Calculated properties

Q: What does r²SCAN give for HoNi4B (P6/mmm)?
A: The volume is 12.0 Å³ per atom.
When it is measured, the volume is 12.37 Å³/atom (300 K, diffraction).

Task: estimate the r²SCAN result for Co$_{4}$ZrY (F-43m, #216).
Answer: interband ε2 (0.5 eV) 44, interband ε2 (0.75 eV) 43, interband ε2 (1 eV) 54, interband ε2 (1.25 eV) 39, interband ε2 (1.5 eV) 39 and interband ε2 (2 eV) 31

Q: What does r2SCAN+rVV10 give for K$_{2}$CsBSe$_{3}$ (Pmmn, #59)?
A: The electron mass (along c) is 0.35 m_e, the electron mass (along a) is 0.43 m_e and the electron mass (along b) is 0.66 m_e.

Task: estimate the r²SCAN result for RhWNb$_{6}$ (I4/mmm, #139).
Answer: interband ε2 (3 eV) 19 and interband ε2 (5 eV) 16